Measurements on ZnIn2S4 (R3m) find a refractive index of 2.5 (single crystal, at 480 nm, interference fringes at 10 micrometre wavelength). When ZIS (#7) (gap: HSE06, wavelength: 589, thickness: 500) is calculated with an independent-particle absorption spectrum (r²SCAN+rVV10, shifted to HSE06's gap), the theoretical absorption onset relative to the band gap is 0.07 eV, the 589 nm refractive index is 2.49 and the double refraction for 589 nm light is 0.032.

We ran an independent-particle absorption spectrum (r²SCAN+rVV10, shifted to HSE06's gap) on AgBiSeCl2 (#63) (gap: HSE06, wavelength: 589, thickness: 500) and found that its theoretical absorption onset relative to the band gap is 0.71 eV, its spread in the absorption edge across light polarizations is 0.30 eV, its optical absorption coefficient α at 589 nm is 0.06 per μm, its photovoltaic efficiency limit for an absorber thickness of 500 nm is 9.1 %, its 589 nm refractive index is 2.84 and its double refraction for 589 nm light is 0.292.

We ran an independent-particle absorption spectrum (r²SCAN, shifted to HSE06's gap) on Tl2Cu2SnS4 (Ibam) (gap: HSE06, wavelength: 589, thickness: 500) and found that its theoretical absorption onset relative to the band gap is 0.68 eV, its spread in the absorption edge across light polarizations is 0.12 eV, its optical absorption coefficient α at 589 nm is 10.12 per μm, its photovoltaic efficiency limit for an absorber thickness of 500 nm is 14.5 %, its 589 nm refractive index is 3.56 and its double refraction for 589 nm light is 0.311.

We ran an independent-particle absorption spectrum (r²SCAN+rVV10, shifted to HSE06's gap) on LuWN3 (R3c) (gap: HSE06, wavelength: 589, thickness: 500) and found that its theoretical absorption onset relative to the band gap is 0.11 eV, its spread in the absorption edge across light polarizations is 0.05 eV, its optical absorption coefficient α at 589 nm is 0.00 per μm, its photovoltaic efficiency limit for an absorber thickness of 500 nm is 9.7 %, its 589 nm refractive index is 3.59 and its double refraction for 589 nm light is 0.570.